r²SCAN+D4 predicts that orthorhombic RuGa2 (Fddd, No. 70) has an E_form of -0.5 eV per atom. When RuGa2 (Fddd) is measured, the formation enthalpy is -123 kJ/mol, or -0.4249 eV/atom (powder, high-temperature direct synthesis calorimetry).

HSE06+D3 predicts that half-Heusler TiPtSn (F-43m, No. 216) has an E_form of -1.0 eV per atom.

SCAN gives monoclinic NaSb (P2_1/c, No. 14) an E_form of -0.4 eV per atom. Experiment gives it a formation enthalpy of -15.8 kcal/mol (monoclinic, 298 K).

BLYP predicts that CsCl-type TmZn has an E_form of -0.4 eV per atom.

MS2 predicts that trigonal cesium hexafluorohafnate (P-3m1, No. 164) has an E_form of -3.4 eV per atom.

rVV10 gives NaI (Fm-3m) an E_form of -1.3 eV per atom. When NaI (Fm-3m) is measured, the formation enthalpy is -288 kJ/mol, or -1.49 eV/atom (298 K).

SCAN gives tetragonal Cu4O3 (I4_1/amd, No. 141) an E_form of -0.7 eV per atom.

RPBE predicts that CoS2 (Pa-3) has an E_form of -0.2 eV per atom. As measured, it has a formation enthalpy of -140.2 kJ/mol (cattierite, 298 K).

optB86b-vdW predicts that AlTi4N3 MAX phase has an E_form of -1.6 eV per atom.

LAK predicts that chalcopyrite manganese germanium diphosphide has an E_form of -0.3 eV per atom.

HSEsol gives HoFeO3 (Pnma) an E_form of -2.9 eV per atom. Measurements on it find a formation enthalpy of -1364 kJ/mol (298.15 K, solid-state electrochemical cells and DSC).

GGA-PBEsol predicts that alpha-arsenic telluride has an E_form of 0.0 eV per atom. In the lab, it shows a formation enthalpy of -37.7 kJ/mol, or -0.0781 eV/atom (monoclinic, 298.15 K).